Computed values

compound; symmetry; case; method; remark; result; measured
h-magnesium oxide; P6_3/mmc; under 12 GPa pressure; DFT-r2SCAN; -; average volume per atom 10.2 Å³/atom; MgO (Fm-3m) at ambient pressure: volume 9.34 Å³/atom (296 K, diffraction)
tetragonal SbTaO4; I-4m2; -; DFT-r2SCAN; doubtful: it includes the strain energy of another functional's geometry; E_f -2.19 eV atom⁻¹; -
monoclinic MoReS2Te2; Pm; -; PBE+D3(BJ); -; "minimum distance from Re to its nearest neighbors 2.340 Å; largest Re–ligand distance in the first coordination shell 2.856 Å"; -
4H-silver; -; under uniaxial strain of +0.75% in the [1-100] direction; MACE-MPA-0 (machine-learned potential); -; "energy relative to the unstrained structure 0.233 meV atom⁻¹; uniaxial tensile stress (negative in compression) 0.546 GPa"; -
rhombohedral Sn3Si4Ge7; R3m; R3m-type order, 14% pairs of dissimilar atoms; r2SCAN+rVV10; doubtful: it includes the strain energy of another functional's geometry; E_f 0.09 eV atom⁻¹; -
ReSSe; R3m; -; optB88-vdW; -; average volume per atom 19.4 Å³/atom; -
cubic V2Ni; Fm-3m; under 3 GPa pressure; DFT-PBE; -; "lattice parameter along the a axis 5.552 Å; calculated density 6.232 g/cm3; nearest-neighbor distance averaged over all atoms 2.404 Å; minimum distance from V to its nearest neighbors 2.404 Å; largest V–ligand distance in the first coordination shell 2.404 Å; relative volume change -1.823 %"; -
hexagonal GaNbSe2Te2; P-6m2; -; r2SCAN+D3(BJ); -; average volume per atom 24.0 Å³/atom; -
orthorhombic W3MoGeSi7; Imm2; -; PET-OMat-S (machine-learned potential); -; E_f -0.31 eV atom⁻¹; -
trigonal CdPb2SeTe2; P3m1; -; PET-MAD-S 1.6 (machine-learned potential); -; E_f -0.44 eV atom⁻¹; -
Ni2GeSi; P21; -; PET-OMat-S (machine-learned potential); without LO-TO splitting; ω_max(Γ) 356 1/cm; -
monoclinic CoAl7; P2/m; +3% (001) biaxial strain; EAM (force field); -; average volume per atom 16.5 Å³/atom; -
trigonal Ag2HgTiO4; P-3m1; -; MACE-MPA-0 (machine-learned potential); -; "elastic constant C11 117.2 GPa; elastic constant C12 60.52 GPa; elastic constant C13 83.98 GPa; elastic constant C33 229.8 GPa; elastic constant C44 -12.32 GPa"; -
orthorhombic HfSnO4; Cmmm; +1.6% biaxial (010) strain at constant perpendicular cell length; DFT-PBEsol; -; "frequency of the lowest Γ-point optical mode (negative values denote imaginary frequencies) 112.2 1/cm; average high-frequency dielectric constant 4.640"; -
rhombohedral LiCu; R-3m; -; PET-MAD-S 1.6 (machine-learned potential); -; average volume per atom 12.1 Å³/atom; -
gray tin (tin); -; -; PET-MAD-S 1.6 (machine-learned potential); -; "G_VRH 19.09 GPa; Hill-averaged Young's modulus 49.07 GPa; elastic constant C11 54.59 GPa; elastic constant C12 29.79 GPa; elastic constant C44 25.50 GPa; νH 0.285"; "C11 69.1 GPa (α (diamond cubic)), C12 29.3 GPa (gray tin, 300 K), C44 36.2 GPa (gray tin); Sn (tetragonal, I41/amd): Poisson's ratio 0.33 (298 K); Sn (β (tetragonal), I41/amd): shear modulus 20.6 GPa; Sn (β, I41/amd): Young's modulus 50 GPa"
monoclinic Hf5N5O2; C2/m; under uniaxial strain of -1% in the [010] direction; DFT-r2SCAN; -; "lattice parameter along the a axis 10.37 Å; b-axis length 3.021 Å; cell length c 9.082 Å; calculated density 12.05 g/cm3; nearest-neighbor distance averaged over all atoms 2.156 Å; minimum distance from Hf to its nearest neighbors 2.104 Å"; -
monoclinic MgZnO2; Cm; uniaxial strain ∥ [100]: -3%, transverse dimensions constant; DFT-PBEsol; -; "nearest-neighbor distance averaged over all atoms 1.950 Å; minimum distance from O to its nearest neighbors 1.944 Å; largest O–ligand distance in the first coordination shell 1.982 Å"; -
trigonal Ge2Y2Te5; P-3m1; -; DFT (LDA); -; theoretical bandgap energy 0.92 eV; -
SnGeSb4Te8; -; 2D sheet; SCAN; -; electron affinity (EA) 4.20 eV; -
chalcopyrite CuGaSe2; I-42d; at 6 GPa; DFT-PBE; -; frequency of the lowest Γ-point optical mode (negative values denote imaginary frequencies) 51.69 1/cm; -
cubic Mg3SbH3; Pm-3m; -; DFT-PBEsol; -; average volume per atom 20.2 Å³/atom; -
monoclinic sodium hydroxide; -; -2% (001) biaxial strain; DFT-r2SCAN; without LO-TO splitting; ω_max(Γ) 3810 1/cm; -
ScAlO3; R3c; -; DFT-PBE; doubtful; me* 2.84 m₀; -
WMo3O12; -; 2D sheet, +1% in-plane biaxial strain; DFT-PBE; doubtful; electron affinity (EA) 6.82 eV; -
cubic gallium nitride; -; under 4.5 GPa pressure; DFT-PBEsol; -; average volume per atom 11.6 Å³/atom; GaN (P63mc) at ambient pressure: volume 11.52 Å³/atom (diffraction)
cubic BAs; F-43m; -; RPBE; without LO-TO splitting; ω_max(Γ) 681 1/cm; highest zone-centre phonon 697.7 cm⁻¹ (zinc blende, single crystal, Raman spectroscopy)
tetragonal CaCu2O4; I4_1/a; -; DFT-r2SCAN; -; me* 2.71 m₀; -
trigonal In2HfZrSi2; P-3m1; under 8 GPa pressure; DFT-PBE; -; average volume per atom 18.2 Å³/atom; -
monoclinic BaSnS2; P2_1/c; uniaxial strain ∥ [010]: +2%, transverse dimensions constant; DFT-r2SCAN; -; me* 0.58 m₀; -
Sr2TiRuO6; P4/mmm; at 4.5 GPa; DFT-r2SCAN; -; net magnetic moment μ 0.20 Bohr magnetons per atom; -
CoNiSi4; R-3m; +1% uniaxial strain along [11-20]; DFT-PBEsol; -; "cell length c 37.00 Å; calculated density 5.005 g/cm3; nearest-neighbor distance averaged over all atoms 2.280 Å; minimum distance from Si to its nearest neighbors 2.246 Å; largest Si–ligand distance in the first coordination shell 2.684 Å; average lateral strain -0.282 %"; -